Simulation summary

Li2LaP2 in I4/mmm, No. 139 by r2SCAN => atomic volume 18.0 A^3/atom
LuPdGa2 in Cmcm by r2SCAN => net magnetic moment μ 0.00 μ_B/atom
GeF3 in P-1, No. 2 by r2SCAN => enthalpy of formation -2.44 eV/atom
Li2CuBe in F-43m, No. 216 by r2SCAN => volumetric mass density 3.09 g/cc, E_coh per atom 2.60 eV/atom, D(EF) 0.341 per eV per atom
RbSn2IBr4 in I4/mcm, No. 140 by r²SCAN+rVV10 => volumetric mass density 4.62 g/cc, ΔE vs. competing phases 28 meV per atom, E_coh per atom 2.96 eV/atom
SbBr3 in Pnma by r²SCAN+rVV10 => ¹²¹Sb Mössbauer quadrupole coupling 8.99 mm/s
Rb3TeO4F in P-43m, No. 215 by HSE06 => calculated minimum direct energy gap 5.10 eV
Na3Hg6Sn4F23 in P1, No. 1 by HSE06 => calculated E_gap 3.23 eV
Li15SnSb2 in P-3m1, No. 164 by r2SCAN => enthalpy of formation -0.42 eV/atom
RbAu in P-4m2, No. 115 by r2SCAN => net magnetic moment μ 0.00 μ_B/atom
AgTe2 in P-3m1 by r²SCAN+rVV10 => enthalpy of formation 0.01 eV/atom
L21 MgNi2Sn, compare: unasked by LDA => volume in the local-density approximation 13.63 A^3/atom, formation energy in the local density approximation -0.316 eV/atom; vs observed: volume = 14.17 Å³/atom (diffraction)
double perovskite NaBa2ReO6 by r2SCAN => enthalpy of formation -2.55 eV/atom
CsCo2Sb2 in I4/mmm, No. 139 by r2SCAN => largest atom-resolved magnetic moment 1.60 Bohr magnetons, saturation magnetization 0.00 T, absolute DOS spin polarization at EF 0.0 %, energy of the lowest non-ferromagnetic order relative to the ferromagnetic state -68 meV per magnetic atom
Li2HgSiO4 in Pnma by r2SCAN => atomic volume 11.2 A^3/atom
β-Li3TaO4 in C2/c by r²SCAN+rVV10 => atomic volume 9.2 A^3/atom; vs observed: volume = 9.43 Å³/atom (293 K, diffraction)
Ba2HgSbO6 in R-3, No. 148 by r2SCAN => transparency bandwidth above the lowest plasmon energy 0.98 eV, width of the spectral range with hyperbolic behavior 0.00 eV, chroma C* 31, CIELAB lightness 28, redness (a*) 30, b* value -9
InO(OH) in Pmn21 by r2SCAN => highest piezoelectric coupling k² for thickness-longitudinal vibration 5.5 %, maximum longitudinal piezoelectric strain coefficient 5.0 pC/N, highest longitudinal piezoelectric stress constant 1.09 C/m², maximum longitudinal piezoelectric voltage coefficient 51.0 mV m/N, hydrostatic piezoelectric coefficient dh 4.7 pC/N, largest shear piezoelectric strain constant 5.7 pC/N
Na3AuTe in P4/nmm by HSE06 => calculated E_gap 0.00 eV
Na2NiSe2 in Cmc2_1, No. 36 by r2SCAN => electronic part of the relative permittivity at the r²SCAN level 7.22
Na2InGaS4 in I-4 by r²SCAN+rVV10 => volumetric mass density 3.10 g/cc, E_coh per atom 3.62 eV/atom
LiSH in P4/nmm by r²SCAN+rVV10 => enthalpy of formation -0.84 eV/atom; vs observed: LiSH (phase not stated): formation enthalpy = -254.4 kJ/mol
OsSb2Te in P2_1/c, No. 14, element: Sb by r²SCAN+rVV10, harmonic => lowest Γ-point optical phonon frequency (r2SCAN, negative if imaginary) 56 1/cm, highest optical phonon frequency at the Gamma point calculated with r2SCAN without LO/TO splitting 240 1/cm, lowest cell-doubling phonon frequency (r2SCAN, negative if imaginary) 43 1/cm, largest-magnitude imaginary frequency in the r2SCAN phonon spectrum (shown as negative, 0 if none) 0 1/cm, highest phonon frequency calculated with r2SCAN 247 1/cm, avg. phonon freq. (DFT, r2SCAN) 150 1/cm
LuAgSe2 in P3m1, No. 156 by HSE06 => enthalpy of formation -1.36 eV/atom
AgC2O2 in C2/m, No. 12 by DD-r²SCANH with spin-orbit coupling => bandgap difference (lowest direct − fundamental, DD-r2SCANH) 0.40 eV
half-Heusler MgCuSb by r²SCAN+rVV10 => enthalpy of formation -0.33 eV/atom
Nb2WHTe6 in Cm, No. 8 by r2SCAN => calculated E_gap 0.17 eV
KNaNb2O6 in R3, No. 146 by DD-r²SCANH with spin-orbit coupling => calculated E_gap 4.41 eV
Tl2TiF6 in P-3m1 by HSE06 => calculated minimum direct energy gap 5.02 eV
KSnSbAs2 in R3m by HSE06 => calculated minimum direct energy gap 0.46 eV, volumetric mass density 4.93 g/cc
Ti4Re3Al in Im-3m, No. 229 by r2SCAN => enthalpy of formation -0.48 eV/atom
KAlO2 in I-42d, No. 122 by r2SCAN => optical dielectric constant 2.58, lowest optical phonon frequency 104 1/cm, top of the phonon spectrum at Γ with the LO–TO correction applied 937 1/cm, vibrational frequency of potassium moving in phase with its own copies 141 1/cm